Computed values

At the PBEsol level, HfRu2P2 (space group I4/mmm) shows a mean atomic volume of 14 A^3/atom.
At the OFR2 level, TiHg (space group P4/mmm) shows a magnetization M of 0.5 Bohr magnetons per atom.
At the BEEF-vdW level, W2Si (space group P-3m1) shows a ΔE<sub>f</sub> of 0.2 eV per atom.
At the HISS level, pyrite-type platinum dibismuthide shows a DOS near E<sub>F</sub> (about ±0.4 eV) of 0.237 states/eV per atom.
According to PBEsol, Ce3FeN (space group Pm-3m) (remark: not the ground state) has a lowest optical-branch frequency at the BZ center (negative for an imaginary mode) of 31.66 cm⁻¹.
According to PBEsol, orthorhombic MoReB<sub>2</sub> (space group Amm2) has a bulk elastic modulus of 349 GPa.
According to HSE06, rhombohedral RuLaSrBaO<sub>6</sub> (space group R3) (+3% axial strain in the [11-20] direction) (remark: not the ground state) has a largest atomic spin magnetic moment of 1.889 μ_B, a total energy per atom referenced to zero strain of 5.255 meV atom⁻¹ and an applied uniaxial stress (σ > 0 for tension) of 3.838 GPa.
At the N12 level, orthorhombic titanium orthosilicate (space group Cmmm) shows a polycrystalline transverse sound velocity of 5.993 km s⁻¹ and a Debye temperature (elastic) of 955.3 K.
According to r²SCAN+D3(BJ)-ATM, tetragonal InAuSb<sub>2</sub> (space group P4mm) (remark: doubtful) has a mean magnitude of the group velocity on the Fermi surface of 9.278 10⁵ m/s.
At the HSE06 level, monoclinic SnCaKRbO<sub>4</sub> (space group P2/m) (biaxially strained by +3% in the (001) plane) shows a computed band gap E<sub>g</sub> of 3.5 eV.
According to r²SCAN+rVV10, Cu3Au-type PbPt<sub>3</sub> has a mean atomic volume of 17 A^3/atom. Measurements on it find a volume of 16.71 Å³/atom (diffraction).
At the PBEsol level, tetragonal Ag<sub>2</sub>Au<sub>2</sub>ZrScMg<sub>2</sub> (space group P-4m2) shows a computed band gap E<sub>g</sub> of 0.0 eV.
At the PBEsol level, tetragonal RuNb<sub>2</sub> (space group P4/mmm) shows a lowest optical-branch frequency at the BZ center (negative for an imaginary mode) of 78.76 cm⁻¹.
According to Hartree-Fock, monoclinic Zn<sub>2</sub>Sb<sub>2</sub>O<sub>7</sub> (space group C2/m) has a mean atomic volume of 14 A^3/atom.
According to r²SCAN+D3(BJ), monoclinic indium sulfide (space group Cm) has a computed band gap E<sub>g</sub> of 1.4 eV. Experimentally, In2S3 (I41/amd) has a band gap of 2.1 eV.
At the r2SCAN level, Mg3Pt2Au (space group P4/mmm) shows a unit cell dimension a of 3.026 Å, a cell parameter along the c axis of 10.56 Å, a crystallographic density D<sub>x</sub> of 11.34 g/cm3, an average nearest-neighbor distance of 2.745 Å, a minimum distance from Pt to its nearest neighbors of 2.719 Å and a longest Pt bond length in the first coordination shell of 3.026 Å.
According to PET-MAD-S 1.6 (machine-learned potential), triclinic GaIn<sub>5</sub>As<sub>3</sub>PSb<sub>2</sub> (space group P1) (biaxially strained by +1.2% in the (010) plane) has a lowest optical-branch frequency at the BZ center (negative for an imaginary mode) of 47.32 cm⁻¹.
According to vdW-DF3-opt2, PtAuAgZn (space group P4mm) has a mean atomic volume of 16 A^3/atom.
At the HSE06 level, monoclinic GaAl<sub>7</sub>P<sub>3</sub>As<sub>4</sub>Sb (space group Pm) shows a computed band gap E<sub>g</sub> of 1.4 eV.
According to SCAN+rVV10, Ag2CdSnTe4 (space group I-42m) has a mean atomic volume of 33 A^3/atom.
At the AM05 level, MgAl2GeN4 (space group I-42m) (+3% biaxial strain in the (100) plane) shows a total energy per atom referenced to zero strain of 14.13 meV atom⁻¹ and a direction-averaged in-plane stress σ<sub>ip</sub> (positive for tension) of 6.509 GPa.
At the rVV10 level, monoclinic AlInSc<sub>2</sub>N<sub>4</sub> (space group P2/m) shows a computed band gap E<sub>g</sub> of 1.5 eV.
According to PBEsol, cubic TiRh<sub>2</sub>Mn (space group Fm-3m) (keeping the MnRh<sub>2</sub>Ga lattice) (remark: without LO-TO splitting) has a highest Γ-point phonon frequency of 261 cm⁻¹.
At the r²SCAN+D3(BJ)-ATM level, tetragonal ZnHgSe<sub>2</sub> (space group I-42d) shows a directionally averaged hole effective mass (harmonic mean) of 0.146 m_e.